(101)-oriented ZrAu surface (space group P4/mmm, #123), t_film = 9.8 Å | r²SCAN | surface energy: 1.5 J/m²
NbWMo2Se8 (space group Cm, #8), neutral vacant Se site (Va(Se)) (site 2 of 8), 24-atom simulation cell | GFN1-xTB (tight binding) (remark: doubtful: the cells may differ in a second way, such as a distortion that only some of them made, so their differences needn't come from the stated change) | density of states within about 0.4 eV of the Fermi level: 0.494 states/eV per atom
Co2B (space group I4/mcm) | PBEsol | density of states within about 0.4 eV of the Fermi level: 1.058 states/eV per atom | spin polarisation near the Fermi level: -47.58 % | largest spin moment on one atom: 0.961 μB [lab value: ordered moment 0.8 μB (tetragonal CuAl2-type, for Co)]
α-PbO2-type GeO2 | evGW0@r2SCAN | theoretical widest gap near the Fermi level: 4.648 eV | theoretical gap between filled and empty levels: 4.648 eV [lab value: GeO2 (rutile, P42/mnm): band gap 4.68 eV]
Ge3Si (space group P3m1) | r2SCANh | theoretical widest gap near the Fermi level: 0.785 eV | theoretical gap between filled and empty levels: 0.785 eV
(110)-oriented MgY3Pd2CuAl2 surface (space group Amm2, #38), t_film = 3.8 Å | PBEsol | surface energy: 1.5 J/m²
(0001)-oriented Mg4PdZn2 surface (space group R-3m, #166), t_film = 14.4 Å | BEEF-vdW | work function: 3.6 eV
CoSi63 (space group R3, #146) | AM05 | theoretical gap between filled and empty levels: 0.000 eV
CsH4AlO2F4 (space group C2/c, #15) | r²SCAN | theoretical widest gap near the Fermi level: 7.330 eV | theoretical gap between filled and empty levels: 7.330 eV
(110)-oriented La4RuAu surface (space group C2/c, #15), t_film = 13.9 Å | HSE06 | theoretical band gap: 0.0 eV
Bi5SbSe2Te7 (space group P1, #1), I-for-Se substitution (I(Se)) (next to 6 Bi), 1 out of 4 | LDA | theoretical gap between filled and empty levels: 0.000 eV
CsRbTlSb (space group Imm2), (010) surface, 9.3 Å film | r²SCAN | ionization potential: 2.2 eV